With rev-vdW-DF2, we obtain for trigonal bismuth indium telluride Bi2In2Te5 (space group #164) a formation energy of -0.25 eV/atom.
With r²SCAN+rVV10, we obtain for pyrite-type CdSe2 (space group #205) a shear modulus of 23 GPa and a Young's modulus of 60 GPa.
With r²SCAN with spin-orbit coupling, we obtain for GeS (space group Cmcm) an inversion energy by r2SCAN (negative if inverted) of 0.24 eV.
With r²SCAN, we obtain for cubic Co3Ge3Si4 (space group #229) a shear modulus of 107 GPa and a Young's modulus of 263 GPa.
With r²SCAN, we obtain for cubic Rh4TiSc3SbTe3 (space group #215) a net magnetic moment of 0.00 μB/atom.
Calculations on cubic W-Mo-Tc compound WMoTc2 (space group #225) with r²SCAN yield a net magnetic moment of 0.00 μB/atom.
With r²SCAN, we obtain for a (010) slab of orthorhombic platinum mercury antimonide Pt2HgSb (space group #57) a surface energy of 0.70 J/m2.
Calculations on triclinic Nb8NaK7O16F16 (space group #1) with r²SCANh yield an electronic permittivity of 2.99, a lowest optical vibration at Γ of 33 cm⁻¹ and a highest vibration at Γ, with the longitudinal shift of 983 cm⁻¹.
In experiments on MgHg2 (I4/mmm), the volume is 21.60 Å³/atom (diffraction). With r²SCAN, we obtain for tetragonal Mg-Hg compound MgHg2 (space group #139) a volume of 21.7 Å³/atom.
Calculations on a (001) slab of tetragonal indium gallium aluminum antimonide InGa2AlSb4 (space group #111) with r²SCAN+rVV10 yield a surface energy of 0.76 J/m2.
With r²SCAN with the coupling to phonons, we obtain for SrCa3Al3Si5 (space group Pmm2) a Sommerfeld coefficient γ in r2SCAN of 18.34 mJ/(mol K²).
With Boltzmann equation in the hybrid HSE06, we obtain for TlAuS (space group C2/m) (temperature: 300) a mean width of the phonons, as a share of their frequency, in HSE06 at 300 K of 14.1 %.
Calculations on rhombohedral magnesium zinc nitride Mg19Zn8N18 (space group #160) with r²SCAN with the gap of HSE06, with independent particles yield a film's extinction coefficient k at 193 nm of 1.41 and a film's refractive index n at 193 nm of 2.24.
Calculations on Y2Au2In (space group P4/mbm) with r²SCAN yield a resistivity at 300 K of a square wire 8 nm wide in r2SCAN of 29.9 μΩ cm.
Calculations on tetragonal Cu2SiO4 (space group #141) with r²SCAN+U yield a net magnetic moment of 0.00 μB/atom.
With r²SCAN, from the optical spectrum, we obtain for Sc17CO6N10 (space group C2/m) a plasma energy of the free electrons of 4.43 eV.